Simulation summary

Formula & Symmetry & System & Method & Remark & Result & measured \\
\hline
Cu$_3$AsTe$_4$ & I-42m, No. 121 & - & PET-OMat-S (machine-learned potential) & metallic, and in good metals electrons carry most of the heat; the lattice part leaves out scattering by electrons, so may be too high & softest optical mode frequency at q = 0 (negative if unstable) 51.32 cm⁻¹; isotropic average of the lattice thermal conductivity tensor at 300 K 4.168 W/m·K; basal-plane (⊥ c) lattice thermal conductivity at T = 300 K 4.494 W/m·K; lattice thermal conductivity κ$_L$ along c at 300 K 3.517 W/m·K; isotopically pure lattice thermal conductivity κ$_{pure}$ at 300 K, averaged over x, y and z 4.226 W/m·K & Cu3AsTe4 (phase not stated): thermal conductivity 5.9 W/(m K) (300 K) \\
barium tin tetrafluoride & Amm2, No. 38 & - & LDA (VWN) & - & calculated minimum direct energy gap 4.165 eV & - \\
iron digermanide & I4/mcm, No. 140 & +0.8% isotropic strain within the (110) plane & DFT-r2SCAN & without LO-TO splitting & highest optical phonon frequency at Γ 293 cm⁻¹ & - \\
Al$_6$RhRu$_5$ & P4/mmm, No. 123 & - & DFT-HSE06 & - & density of states within about 0.4 eV of the Fermi energy 0.531 states/eV per atom & - \\
Mo$_2$CuYO$_8$ & P-1, No. 2 & - & DFT-r2SCAN & - & V/N 12.7 Å^3/atom & Mo2CuYO8 (Pbca): volume 14.91 Å³/atom (diffraction) \\
ordered Hf$_{0.75}$Zr$_{0.25}$N & Pmmm, No. 47 & - & BLYP & - & density of states within about 0.2 eV of the Fermi energy 0.328 states/eV per atom & - \\
Ni3Cu2Ga & P2/m & - & DFT-HSE06 & doubtful: it relaxed to a cell whose proportions differ from the given one's by over 8% & density of states within about 0.4 eV of the Fermi energy 0.285 states/eV per atom & - \\
MgZrCu & P4/nmm & - & EAM (force field) & doubtful: it relaxed to a cell whose proportions differ from the given one's by over 8% & bulk elastic modulus 62 GPa & - \\